DFT results

## U3Sb2N2 (I4/mmm, no. 139)
HSE results
maximum atomic magnetic moment μ_max: 2.64 μ_B
saturation magnetisation μ_0M_s: 0.47 T
energy of the lowest non-ferromagnetic order relative to the ferromagnetic state: 57 meV per magnetic atom

## Cs3CuRhO5 (C2/m, no. 12)
r²SCAN results
maximum atomic magnetic moment μ_max: 1.25 μ_B
saturation magnetisation μ_0M_s: 0.00 T
energy of the lowest non-ferromagnetic order relative to the ferromagnetic state: -1 meV per magnetic atom

## KBaRuO4 (Cmcm, no. 63)
r²SCAN results
maximum atomic magnetic moment μ_max: 1.34 μ_B
saturation magnetisation μ_0M_s: 0.00 T
energy of the lowest non-ferromagnetic order relative to the ferromagnetic state: -100 meV per magnetic atom

## MnFeGaS4 (I-4, no. 82)
r²SCAN results
maximum atomic magnetic moment μ_max: 3.98 μ_B
saturation magnetisation μ_0M_s: 0.00 T
energy of the lowest non-ferromagnetic order relative to the ferromagnetic state: -275 meV per magnetic atom

## cubic perovskite BaOsO3
r²SCAN results
maximum atomic magnetic moment μ_max: 0.85 μ_B
saturation magnetisation μ_0M_s: 0.00 T
magnitude of the spin polarization at the Fermi level: 0.0 %
energy of the lowest non-ferromagnetic order relative to the ferromagnetic state: -5 meV per magnetic atom

## RbFeO2 (Pna21, no. 33)
r²SCAN results
maximum atomic magnetic moment μ_max: 3.48 μ_B
saturation magnetisation μ_0M_s: 0.00 T
energy of the lowest non-ferromagnetic order relative to the ferromagnetic state: -475.9 meV per magnetic atom
experiment: RbFeO2 (Pbca): ordered moment = 3.925 μB (for Fe, neutron powder diffraction)

## LiMn4Al8 (I4/mmm, no. 139)
r²SCAN results
maximum atomic magnetic moment μ_max: 2.77 μ_B
saturation magnetisation μ_0M_s: 0.62 T
magnitude of the spin polarization at the Fermi level: 50 %
energy of the lowest non-ferromagnetic order relative to the ferromagnetic state: 32 meV per magnetic atom

## kesterite Ag2FeSnS4
r²SCAN results
maximum atomic magnetic moment μ_max: 3.27 μ_B
saturation magnetisation μ_0M_s: 0.00 T
energy of the lowest non-ferromagnetic order relative to the ferromagnetic state: -5.3 meV per magnetic atom

## NdMnSi (P4/nmm, no. 129)
r²SCAN results
remark: 4f moments left out
maximum atomic magnetic moment μ_max: 3.74 μ_B
saturation magnetisation μ_0M_s: 0.00 T
magnitude of the spin polarization at the Fermi level: 0.0 %
energy of the lowest non-ferromagnetic order relative to the ferromagnetic state: -162 meV per magnetic atom
experiment: NdMnSi (Pmmn): ordered moment = 2.97 μB (for Mn, 2 K, neutron powder diffraction)

## Rb2CrCl4 (I4/mmm, no. 139)
r2SCAN+rVV10 results
maximum atomic magnetic moment μ_max: 3.35 μ_B
saturation magnetisation μ_0M_s: 0.00 T
energy of the lowest non-ferromagnetic order relative to the ferromagnetic state: 0.0 meV per magnetic atom
experiment: ordered moment = 3.8 μB (K2NiF4 type, for Cr, 4.3 K, neutron scattering); Rb2CrCl4 (phase not stated): saturation magnetisation = 0.227 T

## ZnMnWBr7 (C2/m, no. 12)
r2SCAN+U+rVV10 results
remark: the magnetic order is undecided
maximum atomic magnetic moment μ_max: 4.54 μ_B
saturation magnetisation μ_0M_s: 0.20 T

## Cr2VMoO8 (Cm)
r2SCANh results
maximum atomic magnetic moment μ_max: 2.39 μ_B
saturation magnetisation μ_0M_s: 0.66 T
energy of the lowest non-ferromagnetic order relative to the ferromagnetic state: 2 meV per magnetic atom